Calculated properties

Task: estimate the PBE+D3(BJ) result for In2AlGaSSe3 in P3m1 (2 + 2 superlattice).
Answer: calculated density 4.773 g/cm³, average nearest-neighbor distance ⟨d_NN⟩ 2.533 angstrom, a 3.831 angstrom, unit-cell edge length c 32.59 angstrom, average distance from Ga to its 4 nearest neighbors 2.499 angstrom and average distance from Al to its 4 nearest neighbors 2.490 angstrom

Task: estimate the PBEsol result for Al2HgS4 in I-4, no. 82.
Answer: calculated density 4.104 g/cm³, average nearest-neighbor distance ⟨d_NN⟩ 2.304 angstrom, a 5.508 angstrom, unit-cell edge length c 10.21 angstrom and average distance from Al to its 4 nearest neighbors 2.264 angstrom
Measurements on it find a density of 4.11 g/cm³ (tetragonal, chalcopyrite type, X-ray density) and a = 5.488, c = 10.26 Å.

Task: estimate the PBEsol result for CoNi2Pd in P2/m, no. 10.
Answer: calculated density 10.13 g/cm³, average nearest-neighbor distance ⟨d_NN⟩ 2.531 angstrom, a 4.375 angstrom, lattice constant b 2.559 angstrom, unit-cell edge length c 4.391 angstrom and conventional unit cell angle β 109.4 degrees

Q: What does r2SCAN give for CaBrCl in P21212 (2 + 2 superlattice)?
A: The calculated density is 2.810 g/cm³, the average nearest-neighbor distance ⟨d_NN⟩ is 2.781 angstrom, the a is 6.426 angstrom, the lattice constant b is 6.712 angstrom, the unit-cell edge length c is 8.519 angstrom and the average distance from Cl to its 3 nearest neighbors is 2.777 angstrom.

Task: estimate the LDA result for BiCl2O2Y in P21/m, no. 11 (2 + 2 superlattice).
Answer: calculated density 6.512 g/cm³, average nearest-neighbor distance ⟨d_NN⟩ 2.450 angstrom, a 7.056 angstrom, lattice constant b 3.781 angstrom, unit-cell edge length c 7.661 angstrom and conventional unit cell angle β 90.36 degrees

Q: What does PBE give for Ag2AsAu in Cmcm, no. 63?
A: The calculated density is 9.638 g/cm³, the average nearest-neighbor distance ⟨d_NN⟩ is 2.559 angstrom, the a is 8.150 angstrom, the lattice constant b is 5.563 angstrom, the unit-cell edge length c is 7.413 angstrom and the average distance from Ag to its 15 nearest neighbors is 3.376 angstrom.

Q: What does LDA give for C2TaW in P3m1, no. 156?
A: The calculated density is 12.40 g/cm³, the average nearest-neighbor distance ⟨d_NN⟩ is 2.016 angstrom, the a is 3.260 angstrom and the average distance from C to its 4 nearest neighbors is 2.041 angstrom.

Task: estimate the PBE result for CHfNZr in P3m1, no. 156 (3 + 3 superlattice).
Answer: calculated density 9.887 g/cm³, average nearest-neighbor distance ⟨d_NN⟩ 2.282 angstrom, a 3.225 angstrom, unit-cell edge length c 16.54 angstrom, average distance from N to its 6 nearest neighbors 2.328 angstrom and average distance from C to its 6 nearest neighbors 2.307 angstrom

Task: estimate the PBE result for CoFe2Pt3Rh2 in Pmm2, no. 25.
Answer: calculated density 14.34 g/cm³, average nearest-neighbor distance ⟨d_NN⟩ 2.667 angstrom, a 3.786 angstrom, lattice constant b 3.849 angstrom, unit-cell edge length c 7.642 angstrom and average distance from Rh to its 12 nearest neighbors 2.705 angstrom